First-principles data

MoS₈Ti₃ [P6̄m2], +1.6% uniaxial strain along [11-20] by PBE+D3(BJ) → volume 18 Å³ per atom
TaNbP2 [P-6m2], at 4 GPa by PBE+rVV10L → volume 16 Å³ per atom
Al₃Ga₃N₅P [Cm], +3% biaxial strain in the (001) plane by MACE-MPA-0 (machine-learned potential) → volume 13 Å³ per atom
ferroferric oxide (Fe₃O₄) [Fd3̄m] by r2SCAN meta-GGA (remark: doubtful) → volume 11 Å³ per atom [observed: volume = 10.53 Å³/atom (8 K, diffraction)]
anti-K2NiF4-type Bi₂Ca₄O by PET-OMat-S (machine-learned potential) → volume 27 Å³ per atom
Ba₂NbScSe₆ [Fm3̄m] by DFT (PBE) → volume 28 Å³ per atom
rock-salt LiCl [Fm-3m], +0.8% biaxial strain in the (110) plane by rSCAN → volume 17 Å³ per atom [observed: unstrained LiCl (Fm-3m): volume = 17.00 Å³/atom (diffraction)]
AlGaIn₂N₄ [Cm], +2% biaxial strain in the (001) plane by DFT (PBE) → volume 14 Å³ per atom
BN₂Sc [Cm], +2.4% biaxial strain in the (100) plane by MACE-MPA-0 (machine-learned potential) → volume 10 Å³ per atom
O₆SnTe₂ [Pa3̄] by r2SCAN meta-GGA → volume 17 Å³ per atom
NiAs-type MoN [P63/mmc], at 2.5 GPa by r2SCAN+rVV10 → volume 10 Å³ per atom [observed: MoN (P63mc) at ambient pressure: volume = 10.01 Å³/atom (diffraction)]
Hf2ZrNbN4 [P2/m], -1.2% biaxial strain in the (001) plane by SevenNet-0 (machine-learned potential) → volume 12 Å³ per atom
S₃Se₂Zn₅ [R3m] by optB88-vdW → volume 22 Å³ per atom
cesium silver bismuth bromide (Cs₂AgBiBr₆) [P4/mmm], P4/mmm order with 67% unlike pairs by DFT (PBE) → volume 38 Å³ per atom
CdSe₄Y₂ [P6̄m2], at 1.5 GPa by DFT (PBEsol) → volume 31 Å³ per atom
AsGaIn₂P₂ [P3m1], +1% biaxial strain in the (10-10) plane by GFN1-xTB (tight binding) → volume 25 Å³ per atom
IrSi₂Ti [P2₁/m], +2.25% uniaxial strain along [001] by DFT (PBEsol) → volume 14 Å³ per atom
AgAsPb [P4₂/mmc], at 3 GPa by AM05 → volume 26 Å³ per atom
Y2Zr2O7 [Fd-3m] by r2SCAN+rVV10 → volume 13 Å³ per atom
Cd₄SSe₂Te [P3m1] by Stillinger-Weber (force field) → volume 28 Å³ per atom
LuRe6Sn6 [P6/mmm], +2.4% biaxial strain in the (0001) plane by PET-OMAD-S (machine-learned potential) → volume 19 Å³ per atom
GST124 (GeSb₂Te₄) [I4̄m2] by MACE-MPA-0 (machine-learned potential) → volume 32 Å³ per atom
Ge₂Ni₃RuSi₂ [Pm] by DFT (PBE) → volume 13 Å³ per atom
B2 TaRu [Pm-3m] by PBE+rVV10L → volume 16 Å³ per atom [observed: volume = 16.19 Å³/atom (diffraction)]
Ni₃Sb₂Sn₂ [Cm] by SevenNet-0 (machine-learned potential) → volume 19 Å³ per atom
Co2GeSi [P21], -0.5% biaxial strain in the (001) plane by DFT (PBEsol) → volume 11 Å³ per atom
CMoTi [P3m1], +2.4% biaxial strain in the (10-10) plane by rev-vdW-DF2 (remark: doubtful: the cells may differ in a second way, such as a distortion that only some of them made, so their differences needn't come from the stated change) → volume 13 Å³ per atom
Zn2SnGeO6 [C2/m], -2% uniaxial strain along [001] by PET-MAD-S 1.6 (machine-learned potential) → volume 11 Å³ per atom
AsHg₂I [R3m] by DFT-LDA → volume 32 Å³ per atom
C₃Si₇ [R3m], +0.75% biaxial strain in the (0001) plane by DFT (PBE) → volume 14 Å³ per atom
S₃SeZn₄ [P4̄3m], at 5 GPa by Stillinger-Weber (force field) → volume 20 Å³ per atom
Cu₃S₄Zn [P3m1] by MACE-MPA-0 (machine-learned potential) → volume 19 Å³ per atom